* Cr2O5 [No. 19]: r2SCAN+U mean field temperature 910 K, Curie Weiss temperature 910 K, magnon bandwidth 408 meV, spin wave stiffness 108 meV Å², exchange stiffness 0.90 pJ/m; vs experimental value: Cr2O5 (phase not stated): Curie-Weiss temperature = -140 K
* RbNiH3 [No. 194]: r2SCAN shifted to the HSE06 gap refractive index at 589 nm (across c) 1.82, refractive index at 589 nm (along c) 3.16
* C8H6BrIN2O3 [No. 2]: r2SCAN+rVV10 volume 12.2 Å³/atom; vs experimental value: volume = 13.09 Å³/atom (293 K, diffraction)
* Zr3CuC [No. 63]: DFT-r2SCAN wavelength (dip in reflectance) 470 nm, reflectance (dip in reflectance) 35 %
* Hg3Tl4O2 [No. 12]: r2SCAN+rVV10 permittivity at 633 nm (ε1) 6.9, permittivity at 633 nm (ε2) 18
* Ti2NbRh3 [No. 123]: DFT-r2SCAN interband ε2 (3 eV) 21, interband ε2 (5 eV) 13
* Rb2YPaTe4 [No. 10]: r2SCAN+rVV10 states at Fermi level with spin-orbit coupling 0.33 per eV per atom
* V12CoAl3 [Pmmm]: DFT-r2SCAN plasma frequency 2.32 eV, rms Fermi velocity 1.52 ×10⁵ m/s, resistivity times mean free path 14.8 ×10⁻¹⁶ Ω m², lowest plasma frequency 2.00 eV, highest plasma frequency 2.49 eV, resistivity times mean free path along best axis 13.2 ×10⁻¹⁶ Ω m²
* CeCu2Ge2 [No. 139]: DFT-r2SCAN mean Bader charge (Ce) 1.51 e, mean Bader charge (Cu) -0.15 e, mean Bader charge (Ge) -0.60 e
* KNp3O9 [No. 6]: DFT-HSE06 calculated band gap 1.93 eV
* C14H4Br10 [No. 2]: r2SCAN+rVV10 mean Bader basin volume (C) 9.4 Å³, mean Bader basin volume (H) 5.6 Å³, mean Bader basin volume (Br) 32.2 Å³
* Sn(NH3)2F4 [No. 14]: r2SCAN+rVV10 bulk modulus 27 GPa